First-principles data

rVV10 predicts that HfTiN (#65) has an average DOS within approximately ±0.2 eV of the Fermi level of 0.446 states/eV per atom.
DFT (PBE) gives Nb2CN (#166) (+0.75% biaxial strain in the (10-10) plane) an average DOS within approximately ±0.2 eV of the Fermi level of 0.315 states/eV per atom and a Fermi velocity averaged over the Fermi surface of 7.182 10⁵ m/s.
PW91 predicts that Hf2TiMoSi4 (#47) (at 4 GPa) has an average DOS within approximately ±0.2 eV of the Fermi level of 0.610 states/eV per atom.
r2SCAN meta-GGA predicts that Co2Ni2SiGe (P3m1) (at 2.5 GPa) has an average DOS within approximately ±0.2 eV of the Fermi level of 0.504 states/eV per atom, a spin polarisation of the electronic states near the Fermi level of -5.30 % and a maximum spin magnetic moment on a single atom of 1.062 μ_B.
DFT (PBEsol) predicts that Mg3NiO4 (Pm-3m) (remark: not the ground state) has an average DOS within approximately ±0.2 eV of the Fermi level of 0.194 states/eV per atom, a spin polarisation of the electronic states near the Fermi level of -4.08 %, a polycrystalline shear modulus in the Voigt-Reuss-Hill approximation of 116.1 GPa, a modulus of elasticity (Hill average) of 286.2 GPa, a c11 of 323.1 GPa and a c12 of 105.8 GPa.
DFT-LDA gives NbMoSe4 (P-6m2) an average DOS within approximately ±0.2 eV of the Fermi level of 0.474 states/eV per atom.
PW91 predicts that Cs2PbBrI5 (#107) has an average DOS within approximately ±0.2 eV of the Fermi level of 0.323 states/eV per atom.
DFT (PBE) gives TiNbSi4 (Amm2) (+3% uniaxial strain along [001]) an average DOS within approximately ±0.2 eV of the Fermi level of 0.447 states/eV per atom.
PW91 predicts that PdNi3 (#65) (+1% uniaxial strain along [001]) has an average DOS within approximately ±0.2 eV of the Fermi level of 1.655 states/eV per atom, a spin polarisation of the electronic states near the Fermi level of -79.79 % and a maximum spin magnetic moment on a single atom of 0.769 μ_B.
DFT (PBE) gives YHfRu2 (#123) (-3.6% biaxial strain in the (001) plane, other dimensions held) an average DOS within approximately ±0.2 eV of the Fermi level of 0.381 states/eV per atom, a Fermi velocity averaged over the Fermi surface of 7.233 10⁵ m/s, a ΔE vs. the undeformed cell of 61.72 meV atom⁻¹ and a ⟨σ∥⟩ (tension positive) of -15.61 GPa.
rVV10 gives NbPtS2Se2 (#12) an average DOS within approximately ±0.2 eV of the Fermi level of 0.589 states/eV per atom.
DFT (PBEsol) predicts that Ba2BiTaO6 (#123) has an average DOS within approximately ±0.2 eV of the Fermi level of 0.105 states/eV per atom.
WC predicts that SnZnS2 (P4/mmm) has an average DOS within approximately ±0.2 eV of the Fermi level of 0.225 states/eV per atom.
DFT (PBE) predicts that NbMoN2 (#187) (-1% biaxial strain in the (0001) plane) has an average DOS within approximately ±0.2 eV of the Fermi level of 0.487 states/eV per atom, a Fermi velocity averaged over the Fermi surface of 3.727 10⁵ m/s, a ΔE vs. the undeformed cell of 4.304 meV atom⁻¹ and a ⟨σ∥⟩ (tension positive) of -6.693 GPa.
DFT (PBE) gives CoNi2Cu (#187) (on the lattice of CoAg2Cu) an average DOS within approximately ±0.2 eV of the Fermi level of 1.446 states/eV per atom, a Fermi velocity averaged over the Fermi surface of 2.430 10⁵ m/s, a spin polarisation of the electronic states near the Fermi level of -74.60 % and a maximum spin magnetic moment on a single atom of 1.934 μ_B.
revPBE predicts that Cu2GePSb (#99) has an average DOS within approximately ±0.2 eV of the Fermi level of 0.329 states/eV per atom.
r2SCAN meta-GGA gives TiOsP (#189) (-1% biaxial strain in the (10-10) plane) (remark: doubtful: the average over energy may be far from the value at the Fermi level itself, and can even change the other way) an average DOS within approximately ±0.2 eV of the Fermi level of 0.663 states/eV per atom.
DFT-LDA predicts that NbMoS3Se (P3m1) (at 6 GPa) has an average DOS within approximately ±0.2 eV of the Fermi level of 0.420 states/eV per atom.
DFT (PBE) predicts that TaNbP2 (P-6m2) (at 4 GPa) has an average DOS within approximately ±0.2 eV of the Fermi level of 0.174 states/eV per atom and a Fermi velocity averaged over the Fermi surface of 3.764 10⁵ m/s.
r2SCAN meta-GGA gives hcp Cd an average DOS within approximately ±0.2 eV of the Fermi level of 0.264 states/eV per atom.
DFT (PBEsol) predicts that SrMn2As2 (P-3m1) (+1% biaxial strain in the (0001) plane) (remark: not the ground state) has an average DOS within approximately ±0.2 eV of the Fermi level of 0.802 states/eV per atom, a spin polarisation of the electronic states near the Fermi level of -21.32 %, a maximum spin magnetic moment on a single atom of 2.456 μ_B, a ΔE vs. the undeformed cell of 1.234 meV atom⁻¹ and a ⟨σ∥⟩ (tension positive) of 1.117 GPa. Measurements on unstrained SrMn2As2 (trigonal CaAl2Si2-type, P-3m1) find an ordered moment of 3.6 μB (for Mn, neutron diffraction).
PW91 predicts that T′-La2CuO4 (I4/mmm) (remark: doubtful) has an average DOS within approximately ±0.2 eV of the Fermi level of 0.113 states/eV per atom.
DFT-LDA gives TaW4Mo3 (#65) an average DOS within approximately ±0.2 eV of the Fermi level of 0.474 states/eV per atom.
LAK gives NbMoO5 (#38) an average DOS within approximately ±0.2 eV of the Fermi level of 0.115 states/eV per atom, a spin polarisation of the electronic states near the Fermi level of 76.66 % and a maximum spin magnetic moment on a single atom of 0.950 μ_B.
DFT-LDA predicts that Ta5C3Si2 (#12) (at 3 GPa) has an average DOS within approximately ±0.2 eV of the Fermi level of 0.385 states/eV per atom.
DFT (PBE) predicts that ScNbMo2Fe2 (#44) has an average DOS within approximately ±0.2 eV of the Fermi level of 1.059 states/eV per atom.
LAK predicts that Ag (#225) has an average DOS within approximately ±0.2 eV of the Fermi level of 0.273 states/eV per atom, a Fermi velocity averaged over the Fermi surface of 14.45 10⁵ m/s, a polycrystalline shear modulus in the Voigt-Reuss-Hill approximation of 26.26 GPa, a modulus of elasticity (Hill average) of 70.83 GPa, a c11 of 96.65 GPa and a c12 of 68.73 GPa. Measurements on it find a shear modulus of 30.3 GPa (fcc), a Young's modulus of 82.7 GPa (fcc), a C11 of 124 GPa (fcc, 298 K) and a C12 of 93 GPa (single crystal, 300 K).
DFT (PBEsol) gives RuCo (#166) (+5.4% shear strain between [11-20] and [1-100]) (remark: not the ground state) an average DOS within approximately ±0.2 eV of the Fermi level of 1.375 states/eV per atom, a Fermi velocity averaged over the Fermi surface of 4.054 10⁵ m/s, a spin polarisation of the electronic states near the Fermi level of -8.37 %, a maximum spin magnetic moment on a single atom of 0.909 μ_B, a ΔE vs. the undeformed cell of 19.31 meV atom⁻¹ and a shear stress τ of 9.484 GPa.
DFT-LDA predicts that PdCuIn (#156) (on the lattice of NiCuIn) has an average DOS within approximately ±0.2 eV of the Fermi level of 0.318 states/eV per atom.
DFT (PBE) predicts that MoAg (#65) (-1.5% uniaxial strain along [100]) has an average DOS within approximately ±0.2 eV of the Fermi level of 0.665 states/eV per atom and a Fermi velocity averaged over the Fermi surface of 5.654 10⁵ m/s.
r2SCAN meta-GGA predicts that Sn2GePb (Pmm2) (+3.6% shear strain between [010] and [001]) has an average DOS within approximately ±0.2 eV of the Fermi level of 0.106 states/eV per atom.
LDA (VWN) predicts that AuAgSn (R3m) has an average DOS within approximately ±0.2 eV of the Fermi level of 0.363 states/eV per atom.